Simulation summary

zinc-blende indium monoarsenide in F4̄3m, biaxially strained by -1.2% in the (111) plane / PBEsol+D3(BJ) / average volume per atom: 28 Å³ per atom [lab value: unstrained InAs (F-43m): volume = 27.79 Å³/atom (diffraction)]
BaSnCl₄ in R3̄m / PBEsol / CBM effective mass: 0.76 m_e
Y2ScGaN4 in P4mm, on the lattice of Y2ScInN4 / WC / calculated band gap: 0.5 eV
InB₅N₆ in Cm / r2SCAN / average distance from the B site to its 4 nearest neighbors: 1.682 Å